Simulation summary

| crystal | symmetry | case | functional | remark | result | lab value |
|---|---|---|---|---|---|---|
| Cu3ZnSSe3 | No. 6 | - | AM05 | doubtful: it includes the strain energy of another functional's geometry | energy of formation -0.2 eV per atom | - |
| ScNbO4 | P-4m2 | at 10 GPa | GW (G0W0@PBE) | - | calculated smallest direct gap 3.348 eV | ScNbO4 (monoclinic wolframite-type, P2/c) at ambient pressure: band gap = 4.8 eV (powder, UV-vis diffuse reflectance) |
| molybdic oxide | - | sheet | DFT-PBEsol | - | lattice constant a 3.678 Å; lattice constant b 3.855 Å; mean distance to the nearest neighbour 1.761 Å; height between the outermost atoms 6.271 Å; shortest distance from Mo to its first shell of neighbours 1.673 Å | - |
| Al2PSb | No. 160 | +2% biaxial strain in the (0001) plane, other dimensions held | PET-OMat-S (machine-learned potential) | without LO-TO splitting | top optical phonon 395 cm⁻¹ | - |
| NiAs-type molybdenum mononitride | - | -1.6% biaxial strain in the (11-20) plane | DFT-PBE | - | density of states within about 0.2 eV of the Fermi level 0.446 states/eV per atom; mean Fermi velocity 7.152 10⁵ m/s | - |
| BaCaHf2O6 | No. 123 | - | DFT-r2SCAN | - | calculated smallest direct gap 4.540 eV | - |
| ZrTa3Si4 | Pm | - | revTPSS | - | density of states within about 0.2 eV of the Fermi level 0.524 states/eV per atom | - |
| PbPTe3 | No. 14 | - | DFT-PBEsol | - | volume 30 Å³ per atom | - |
| In2GaAlN4 | Cm | +1.5% uniaxial strain along [100] | DFT-PBEsol | - | hole mass (harmonic mean over directions) 0.205 m_e; energy relative to the unstrained cell 2.272 meV/atom; uniaxial stress, positive in tension 3.977 GPa | - |
| SiGe5N8 | No. 6 | +3% biaxial strain in the (001) plane | BLYP | - | calculated band gap 2.1 eV | - |
| TiCoCuAl | No. 99 | - | DFT-PBEsol | - | density of states within about 0.2 eV of the Fermi level 0.701 states/eV per atom; mean Fermi velocity 3.024 10⁵ m/s | - |
| ZrMoN2 | No. 166 | - | DFT-PBEsol | - | volume 11 Å³ per atom | - |
| corundum-type chromic oxide | - | -2% biaxial strain in the (0001) plane | rigid-ion Morse (force field) | - | volume 10 Å³ per atom | unstrained Cr2O3 (R-3c): volume = 9.62 Å³/atom (diffraction) |
| Pb3Zr2SnO9 | P4mm | - | DFT-PBE | - | hole mass (harmonic mean over directions) 0.745 m_e | - |
| SnZn3Se4 | No. 123 | - | DFT-PBE | - | energy of formation -0.4 eV per atom | - |
| carbon | - | sheet | DFT-PBE | without LO-TO splitting | top optical phonon 1572 cm⁻¹ | - |